Crystal	Space group	observed	Functional	Mean atomic volume [Å³ per atom]
Ba2SrHfTi2O9	P3m1	-	WC	12.9
Mo2S3Se	Pm	-	rVV10	19.2
InScZnO4	R3m, No. 160	-	GGA-PBEsol	12.5
MgZnSiO4	C2/m, No. 12	-	GGA-PBE	10.9
Hf2SSe2Te	Pm, No. 6	-	PBE+D3(BJ)	25.2
wurtzite InAs	P63mc	InAs (F-43m): volume 27.79 Å³/atom (diffraction)	GGA-PBE	29.4
TiTaO4	P4/mmm, No. 123	-	GGA-PBEsol	9.7
HfSnS4	Imma, No. 74	-	PET-MAD-S 1.6 (machine-learned potential)	23.5
La2O2Se	P-3m1, No. 164	volume 20.44 Å³/atom (diffraction)	MACE-MPA-0 (machine-learned potential)	20.9
TaSbNbVO10	Pm, No. 6	-	GGA-PBEsol	15.4
monoclinic GeAs	-	-	r²SCAN+D3(BJ)	23.3
Cr3CuC	Pm-3m	-	r²SCAN	10.9
MgCd2Zn3O6	P31m, No. 157	-	AM05	13.3
W3MoSe4S4	Pm, No. 6	-	PBE+D3(BJ)	18.6
GeAs2-type SiP2	-	SiP2 (Pa-3): volume 15.36 Å³/atom (diffraction)	PBE+D3(BJ)	18.9
In2Ga2As3P	Fmm2, No. 42	-	PET-OMAD-S (machine-learned potential)	24.7